{"compound": "Nb₄MoCN₄", "space_group": "R3m", "method": "PET-OMat-S (machine-learned potential)", "polycrystalline shear modulus in the Voigt-Reuss-Hill approximation [GPa]": 81.71, "Young's modulus (Voigt–Reuss–Hill average) [GPa]": 219.7, "C11 [GPa]": 307.4, "C12 [GPa]": 149.3, "C13 [GPa]": 224.4, "C33 [GPa]": 370.3}
{"compound": "fluorite-type CoSi2", "space_group": "Fm-3m", "method": "PET-OMat-S (machine-learned potential)", "polycrystalline shear modulus in the Voigt-Reuss-Hill approximation [GPa]": 79.46, "Young's modulus (Voigt–Reuss–Hill average) [GPa]": 207.5, "C11 [GPa]": 253.6, "C12 [GPa]": 139.9, "C44 [GPa]": 99.45, "Poisson's ratio from the Hill-averaged bulk and shear moduli": 0.306, "experiment": "Young's modulus = 160 GPa, C11 = 225 GPa (single crystal, 298 K, ultrasonic), C12 = 138 GPa (single crystal, 298 K, ultrasonic), C44 = 84 GPa (single crystal, 298 K, ultrasonic)"}
{"compound": "Ga₅PSb₄", "space_group": "R3m", "method": "PET-OMAD-S (machine-learned potential)", "polycrystalline shear modulus in the Voigt-Reuss-Hill approximation [GPa]": 27.54, "Young's modulus (Voigt–Reuss–Hill average) [GPa]": 70.26, "C11 [GPa]": 93.18, "C12 [GPa]": 33.31, "C13 [GPa]": 28.08, "C33 [GPa]": 104.3}
{"compound": "Sc₂SeTe₂", "space_group": "R-3m", "method": "rev-vdW-DF2", "polycrystalline shear modulus in the Voigt-Reuss-Hill approximation [GPa]": 20.44, "Young's modulus (Voigt–Reuss–Hill average) [GPa]": 50.59, "C11 [GPa]": 86.79, "C12 [GPa]": 20.39, "C13 [GPa]": 12.36}
{"compound": "Ba₂TiTaO₆", "space_group": "P4/mmm", "method": "PET-OMat-S (machine-learned potential)", "polycrystalline shear modulus in the Voigt-Reuss-Hill approximation [GPa]": 96.58, "Young's modulus (Voigt–Reuss–Hill average) [GPa]": 240.7, "C11 [GPa]": 309.8, "C12 [GPa]": 95.97, "C13 [GPa]": 89.73, "C33 [GPa]": 257.0}
{"compound": "FeNi₂", "space_group": "I4/mmm", "method": "MEAM (force field)", "polycrystalline shear modulus in the Voigt-Reuss-Hill approximation [GPa]": 70.00, "Young's modulus (Voigt–Reuss–Hill average) [GPa]": 185.7, "C11 [GPa]": 347.1, "C12 [GPa]": 78.78, "C13 [GPa]": 109.3, "C33 [GPa]": 311.4}
{"compound": "TaCrH", "space_group": "Amm2", "method": "MACE-MPA-0 (machine-learned potential)", "polycrystalline shear modulus in the Voigt-Reuss-Hill approximation [GPa]": 81.45, "Young's modulus (Voigt–Reuss–Hill average) [GPa]": 215.3, "Poisson's ratio from the Hill-averaged bulk and shear moduli": 0.321, "longitudinal wave velocity of the polycrystalline aggregate [km s⁻¹]": 5.030, "polycrystalline shear wave velocity [km s⁻¹]": 2.580, "Debye temperature ΘD from the average sound velocity [K]": 391.9}
{"compound": "Na2YS2F", "space_group": "Cmmm", "method": "GGA-PBEsol", "polycrystalline shear modulus in the Voigt-Reuss-Hill approximation [GPa]": 27.57, "Young's modulus (Voigt–Reuss–Hill average) [GPa]": 70.73, "Poisson's ratio from the Hill-averaged bulk and shear moduli": 0.283, "longitudinal wave velocity of the polycrystalline aggregate [km s⁻¹]": 5.688, "polycrystalline shear wave velocity [km s⁻¹]": 3.130}
{"compound": "Ni", "method": "PET-OMat-S (machine-learned potential)", "polycrystalline shear modulus in the Voigt-Reuss-Hill approximation [GPa]": 93.11, "Young's modulus (Voigt–Reuss–Hill average) [GPa]": 242.9, "C11 [GPa]": 283.6, "C12 [GPa]": 168.2, "C44 [GPa]": 128.4, "Poisson's ratio from the Hill-averaged bulk and shear moduli": 0.304, "experiment": "shear modulus = 77 GPa (annealed), Young's modulus = 214 GPa (293 K), C11 = 261 GPa, C12 = 153 GPa (fcc, 300 K), C44 = 124.7 GPa (fcc), Poisson's ratio = 0.31 (polycrystal, 295 K)"}
{"compound": "zinc-blende GaSb", "space_group": "F-43m", "method": "PBE+D3", "polycrystalline shear modulus in the Voigt-Reuss-Hill approximation [GPa]": 30.27, "Young's modulus (Voigt–Reuss–Hill average) [GPa]": 75.03, "C11 [GPa]": 75.71, "C12 [GPa]": 34.11, "C44 [GPa]": 38.92, "Poisson's ratio from the Hill-averaged bulk and shear moduli": 0.239, "experiment": "shear modulus = 35.4 GPa (zincblende, isotropic polycrystal average), Young's modulus = 85 GPa (polycrystal, 298 K), C11 = 88.34 GPa (single crystal, 300 K), C12 = 40.33 GPa (single crystal, 293 K, ultrasonic), C44 = 44.4 GPa, Poisson's ratio = 0.3 (sphalerite)"}
{"compound": "Cr₂Si", "space_group": "P-3m1", "method": "PET-OMat-S (machine-learned potential)", "polycrystalline shear modulus in the Voigt-Reuss-Hill approximation [GPa]": 70.19, "Young's modulus (Voigt–Reuss–Hill average) [GPa]": 182.2, "C11 [GPa]": 286.5, "C12 [GPa]": 123.6, "C13 [GPa]": 69.27, "C33 [GPa]": 264.7}
{"compound": "PdNiGaAg", "space_group": "Cm", "method": "SevenNet-l3i5 (machine-learned potential)", "polycrystalline shear modulus in the Voigt-Reuss-Hill approximation [GPa]": 21.15, "Young's modulus (Voigt–Reuss–Hill average) [GPa]": 60.20, "Poisson's ratio from the Hill-averaged bulk and shear moduli": 0.423, "longitudinal wave velocity of the polycrystalline aggregate [km s⁻¹]": 4.076, "polycrystalline shear wave velocity [km s⁻¹]": 1.488, "Debye temperature ΘD from the average sound velocity [K]": 204.5}
{"compound": "Cu₉In₂Sn", "space_group": "P-3m1", "method": "PET-OMat-S (machine-learned potential)", "polycrystalline shear modulus in the Voigt-Reuss-Hill approximation [GPa]": 31.71, "Young's modulus (Voigt–Reuss–Hill average) [GPa]": 86.62, "C11 [GPa]": 165.8, "C12 [GPa]": 85.09, "C13 [GPa]": 71.85, "C33 [GPa]": 178.4}
{"compound": "Ga₂AlN₃", "space_group": "Immm", "method": "r²SCAN", "polycrystalline shear modulus in the Voigt-Reuss-Hill approximation [GPa]": 181.4, "Young's modulus (Voigt–Reuss–Hill average) [GPa]": 440.4, "Poisson's ratio from the Hill-averaged bulk and shear moduli": 0.214, "longitudinal wave velocity of the polycrystalline aggregate [km s⁻¹]": 8.835, "polycrystalline shear wave velocity [km s⁻¹]": 5.330}
{"compound": "Pb₂ZrTiO₆", "space_group": "Amm2", "method": "GGA-PBE", "remark": "doubtful: the cell is unstable against strain in DFT", "polycrystalline shear modulus in the Voigt-Reuss-Hill approximation [GPa]": 23.03, "Young's modulus (Voigt–Reuss–Hill average) [GPa]": 64.19, "Poisson's ratio from the Hill-averaged bulk and shear moduli": 0.394, "longitudinal wave velocity of the polycrystalline aggregate [km s⁻¹]": 4.157, "polycrystalline shear wave velocity [km s⁻¹]": 1.741, "Debye temperature ΘD from the average sound velocity [K]": 242.1, "experiment": "PbZr0.5Ti0.5O3 (alloy): shear modulus = 30 GPa (ceramic, sample possibly porous)"}
{"compound": "orthorhombic SiSe₂", "space_group": "Ibam", "method": "optB88-vdW", "polycrystalline shear modulus in the Voigt-Reuss-Hill approximation [GPa]": 7.35, "Young's modulus (Voigt–Reuss–Hill average) [GPa]": 19.17}
{"compound": "Ga₃InSb₄", "space_group": "P3m1", "method": "r²SCAN", "remark": "doubtful", "polycrystalline shear modulus in the Voigt-Reuss-Hill approximation [GPa]": 26.15, "Young's modulus (Voigt–Reuss–Hill average) [GPa]": 66.41, "C11 [GPa]": 84.09, "C12 [GPa]": 38.02, "C13 [GPa]": 20.33, "C33 [GPa]": 107.2}
{"compound": "Lu₂YN₃", "space_group": "Immm", "method": "GGA-PBE", "polycrystalline shear modulus in the Voigt-Reuss-Hill approximation [GPa]": 132.7, "Young's modulus (Voigt–Reuss–Hill average) [GPa]": 314.0}
{"compound": "SiSn", "space_group": "P-3m1", "method": "PET-MAD-S 1.6 (machine-learned potential)", "polycrystalline shear modulus in the Voigt-Reuss-Hill approximation [GPa]": 25.81, "Young's modulus (Voigt–Reuss–Hill average) [GPa]": 66.92, "C11 [GPa]": 82.03, "C12 [GPa]": 35.41, "C13 [GPa]": 35.64, "C33 [GPa]": 122.7}
{"compound": "Ga₄AlPAs₄", "space_group": "R3m", "method": "SevenNet-0+D3(BJ) (machine-learned potential)", "polycrystalline shear modulus in the Voigt-Reuss-Hill approximation [GPa]": 28.61, "Young's modulus (Voigt–Reuss–Hill average) [GPa]": 75.45, "C11 [GPa]": 110.4, "C12 [GPa]": 50.35, "C13 [GPa]": 45.87, "C33 [GPa]": 118.7}
{"compound": "GeSi₇", "space_group": "P-43m", "method": "GFN1-xTB (tight binding)", "polycrystalline shear modulus in the Voigt-Reuss-Hill approximation [GPa]": 44.78, "Young's modulus (Voigt–Reuss–Hill average) [GPa]": 113.7, "C11 [GPa]": 126.0, "C12 [GPa]": 59.97, "C44 [GPa]": 54.93}
{"compound": "HfSi₂O₆", "space_group": "C2", "method": "GGA-PBE", "polycrystalline shear modulus in the Voigt-Reuss-Hill approximation [GPa]": 23.10, "Young's modulus (Voigt–Reuss–Hill average) [GPa]": 54.25}
{"compound": "Pt₂GeSi", "space_group": "P2₁/c", "method": "MACE-MPA-0 (machine-learned potential)", "polycrystalline shear modulus in the Voigt-Reuss-Hill approximation [GPa]": 51.25, "Young's modulus (Voigt–Reuss–Hill average) [GPa]": 139.3, "Poisson's ratio from the Hill-averaged bulk and shear moduli": 0.359, "longitudinal wave velocity of the polycrystalline aggregate [km s⁻¹]": 4.284, "polycrystalline shear wave velocity [km s⁻¹]": 2.008, "Debye temperature ΘD from the average sound velocity [K]": 266.9}
{"compound": "Cs2NaAlCl6", "space_group": "Fm-3m", "method": "PET-MAD-S 1.6 (machine-learned potential)", "polycrystalline shear modulus in the Voigt-Reuss-Hill approximation [GPa]": 14.63, "Young's modulus (Voigt–Reuss–Hill average) [GPa]": 36.28, "C11 [GPa]": 41.41, "C12 [GPa]": 14.21, "C44 [GPa]": 15.35, "Poisson's ratio from the Hill-averaged bulk and shear moduli": 0.240}
{"compound": "α-NaAlO₂", "method": "GGA-PBEsol", "polycrystalline shear modulus in the Voigt-Reuss-Hill approximation [GPa]": 99.39, "Young's modulus (Voigt–Reuss–Hill average) [GPa]": 239.5, "C11 [GPa]": 329.1, "C12 [GPa]": 85.34, "C13 [GPa]": 38.78}
{"compound": "hexagonal diamond Si", "space_group": "P6₃/mmc", "method": "SCC-DFTB (tight binding)", "polycrystalline shear modulus in the Voigt-Reuss-Hill approximation [GPa]": 61.86, "Young's modulus (Voigt–Reuss–Hill average) [GPa]": 153.3, "ΔE relative to Cmcm [meV atom⁻¹]": -119.1, "Poisson's ratio from the Hill-averaged bulk and shear moduli": 0.239, "empirically estimated Vickers hardness [GPa]": 9.341, "experiment": "Si (Fd-3m): shear modulus = 68.9 GPa, Young's modulus = 161 GPa (polycrystal, polysilicon); Si (cubic, Fd-3m): Knoop hardness = 1150 kgf/mm², or 11.28 GPa (298 K); Si (diamond, Fd-3m): Poisson's ratio = 0.27 (single crystal, 300 K)"}
{"compound": "Y₂ScAlN₄", "space_group": "R-3m", "method": "PET-OMAD-S (machine-learned potential)", "polycrystalline shear modulus in the Voigt-Reuss-Hill approximation [GPa]": 107.1, "Young's modulus (Voigt–Reuss–Hill average) [GPa]": 269.2, "C11 [GPa]": 323.9, "C12 [GPa]": 122.3, "C13 [GPa]": 96.49, "C33 [GPa]": 379.9}
{"compound": "Ca2AlTaO6", "space_group": "P4/mmm", "method": "SevenNet-l3i5+D3(BJ) (machine-learned potential)", "polycrystalline shear modulus in the Voigt-Reuss-Hill approximation [GPa]": 101.9, "Young's modulus (Voigt–Reuss–Hill average) [GPa]": 257.6, "C11 [GPa]": 396.2, "C12 [GPa]": 99.36, "C13 [GPa]": 101.5, "C33 [GPa]": 263.6}
{"compound": "CuAuSn₈", "space_group": "C222", "method": "SevenNet-0 (machine-learned potential)", "polycrystalline shear modulus in the Voigt-Reuss-Hill approximation [GPa]": 7.50, "Young's modulus (Voigt–Reuss–Hill average) [GPa]": 21.38}
{"compound": "PbSi₂N₄", "space_group": "Pm", "method": "PET-MAD-S 1.6 (machine-learned potential)", "polycrystalline shear modulus in the Voigt-Reuss-Hill approximation [GPa]": 72.91, "Young's modulus (Voigt–Reuss–Hill average) [GPa]": 188.5}
{"compound": "LiAg₃I₄", "space_group": "C2/m", "method": "GFN1-xTB (tight binding)", "polycrystalline shear modulus in the Voigt-Reuss-Hill approximation [GPa]": 17.25, "Young's modulus (Voigt–Reuss–Hill average) [GPa]": 46.54}
{"compound": "Sn2GeSiO8", "space_group": "Cmmm", "method": "GGA-PBEsol", "polycrystalline shear modulus in the Voigt-Reuss-Hill approximation [GPa]": 116.6, "Young's modulus (Voigt–Reuss–Hill average) [GPa]": 298.4}